Computed values

r2SCAN+rVV10 run on Pd₄NiAuIn₆ in I4/mmm, tetragonal finished: E_f = -0.41 eV/atom
PET-OMat-S (machine-learned potential) run on PrPtPdMg in P6₃mc, hexagonal finished: volume per atom = 21.3 Å^3/atom
r2SCAN+D3(BJ) run on C10H6F2AuI4N2 in P-1 finished: volume per atom = 17.1 Å^3/atom
DFT (PBEsol) run on Yb₂Eu₂Bi₂O in I4/mmm, tetragonal, biaxially strained by +1.5% in the (001) plane (remark: doubtful: the average over energy may be far from the value at the Fermi level itself, and can even change the other way) finished: DOS near EF (about ±0.2 eV) = 1.072 states/eV per atom
PET-MAD-S 1.6 (machine-learned potential) run on RbKNaBi in P63mc finished: E_f = -0.53 eV/atom
DFT (r2SCAN) run on Ba₂Rh₂Zn in C2/c, monoclinic finished: shortest Rh–X distance (X any atom) = 2.583 Å
PET-OMAD-S (machine-learned potential) run on Pb₇Bi₂ in P3̄1m, trigonal, biaxially strained by -1.6% in the (0001) plane finished: ΔE vs. the undeformed cell = 3.070 meV atom⁻¹, avg. in-plane stress (+ = tension) = -1.064 GPa
mBEEF run on Ca₈Te₃SeF₈ in C2/m, monoclinic, same cell size and shape as Ca₈Te₃SeH₈ finished: calculated Eg (direct) = 2.496 eV
hybrid DFT (HSE06) run on Sr₂ZnF₆ in I4/mmm, tetragonal finished: median energy of optical excitations = 16.34 eV
r2SCAN+D3(BJ) run on TiRh2Al5 in Cm, +1.6% uniaxial strain along [001] finished: DOS near EF (about ±0.2 eV) = 0.482 states/eV per atom, ΔE vs. the undeformed cell = 2.007 meV atom⁻¹, stress along the uniaxial loading direction (positive for tension) = 2.697 GPa
MACE-MPA-0+D3(BJ) (machine-learned potential) run on C₅H₉NO₃S in P1, triclinic finished: volume per atom = 10.2 Å^3/atom; vs measured: volume 9.70 Å³/atom (298 K, diffraction)
MACE-MPA-0 (machine-learned potential) run on Cd₆S₂Se₃Te in Cm, monoclinic, biaxially strained by -0.8% in the (001) plane finished: ΔE vs. the undeformed cell = 0.611 meV atom⁻¹, avg. in-plane stress (+ = tension) = -0.411 GPa
DFT (LDA) run on AgNa₂Cl₃ in P3̄m1, trigonal, same cell size and shape as KNa₂Cl₃ finished: Hill shear modulus = 10.07 GPa, E_VRH = 26.06 GPa, elastic stiffness coefficient c11 = 35.22 GPa, elastic stiffness coefficient c12 = 14.74 GPa, elastic stiffness coefficient c13 = 13.78 GPa
DFT (r2SCAN) run on Ni₂VPO₇ in Cm, monoclinic, FM configuration finished: maximum local spin moment = 1.620 Bohr magnetons
DFT (r2SCAN) run on TaMoRh₈ in Cmmm, orthorhombic, biaxially strained by -1% in the (001) plane finished: lattice parameter along the a axis = 3.816 Å, b = 19.02 Å, cell parameter along the c axis = 3.897 Å, density ρ = 12.91 g cm⁻³, mean nearest-neighbor separation = 2.677 Å, minimum first-shell distance around Rh = 2.628 Å
DFT (PBEsol) run on ordered CaSe₀.₂₅Te₀.₇₅ in Cmmm, orthorhombic finished: volume per atom = 29.8 Å^3/atom
LAK run on BaPbAu₂As₂ in P3̄m1, trigonal, biaxially strained by +1.6% in the (112̄0) plane finished: DOS near EF (about ±0.2 eV) = 0.151 states/eV per atom
r2SCAN+D3(BJ)-ATM run on C₆H₁₄N₂ in P2₁/c, monoclinic, biaxially strained by +0.75% in the (001) plane finished: electron effective mass = 1.27 m_0
HSE06+D3(BJ) run on C₃₆H₂₂Br₃N₁₀ in P1̄, triclinic finished: magnetic moment per atom = 0.01 μB/atom
SevenNet-0+D3(BJ) (machine-learned potential) run on LaSc₃O₆ in Imm2, orthorhombic, biaxially strained by +0.5% in the (010) plane finished: ΔE vs. the undeformed cell = 0.626 meV atom⁻¹, avg. in-plane stress (+ = tension) = 1.592 GPa
DFT (PBEsol) run on Lu₂O₃ in Cmcm, orthorhombic, biaxially strained by -2% in the (010) plane finished: median energy of optical excitations = 8.738 eV, ΔE vs. the undeformed cell = 11.11 meV atom⁻¹, avg. in-plane stress (+ = tension) = -6.940 GPa
DFT (PBEsol) run on ordered Hg₀.₂₅Cd₀.₇₅S₀.₇₅Te₀.₂₅ in P3m1, trigonal finished: Hill shear modulus = 14.85 GPa, E_VRH = 40.77 GPa, elastic stiffness coefficient c11 = 74.82 GPa, elastic stiffness coefficient c12 = 45.71 GPa, elastic stiffness coefficient c13 = 38.95 GPa, elastic stiffness coefficient c33 = 85.87 GPa
DFT (PBEsol) run on Ta3MoW2C3 in P3m1 finished: DOS near EF (about ±0.2 eV) = 0.322 states/eV per atom, Hill shear modulus = 163.2 GPa, E_VRH = 413.4 GPa, elastic stiffness coefficient c11 = 521.9 GPa, elastic stiffness coefficient c12 = 163.8 GPa, elastic stiffness coefficient c13 = 187.3 GPa
DFT (r2SCAN) run on HfTiP in P-62m, +1% uniaxial strain along [11-20] finished: ⟨ε⊥⟩ = -0.263 %
hybrid DFT (HSE06) run on CaCr₂O₅ in P2₁/m, monoclinic (remark: not the ground state) finished: maximum local spin moment = 1.693 Bohr magnetons
DFT (r2SCAN) run on NiPt in Pmma, orthorhombic finished: magnetic moment per atom = 0.67 μB/atom; vs measured: Ni0.5Pt0.5 (alloy, Fm-3m): saturation moment per atom 0.22 μB (average moment per atom)
DFT (r2SCAN) run on V₉Nb₂ in C2/m, monoclinic, under 12 GPa pressure finished: maximum first-shell bond length around niobium = 2.628 Å, ΔV/V = -5.615 %
BEEF-vdW run on CaRuAs in P4/nmm, tetragonal finished: E_f = -0.63 eV/atom
DD-RSH-CAM run on Al8C2S7O in Cm, -1.5% biaxial strain in the (010) plane finished: calculated Eg (direct) = 3.610 eV
SevenNet-l3i5 (machine-learned potential) run on Mg₄Ta₂O₉ in P3, trigonal (remark: without LO-TO splitting) finished: highest Γ-point phonon frequency = 819 1/cm; vs measured: Mg4Ta2O9 (P-3c1): highest zone-centre phonon 823 cm⁻¹ (powder, 84 K, Raman scattering)
hybrid DFT (HSE06) run on ordered SrAgP₀.₅Sb₀.₅ in P6̄m2, hexagonal, biaxially strained by +1.5% in the (101̄0) plane finished: ΔE vs. the undeformed cell = 3.333 meV atom⁻¹, avg. in-plane stress (+ = tension) = 1.313 GPa
DFT (r2SCAN) run on NbO₂ in I4₁/a, tetragonal finished: volume per atom = 11.7 Å^3/atom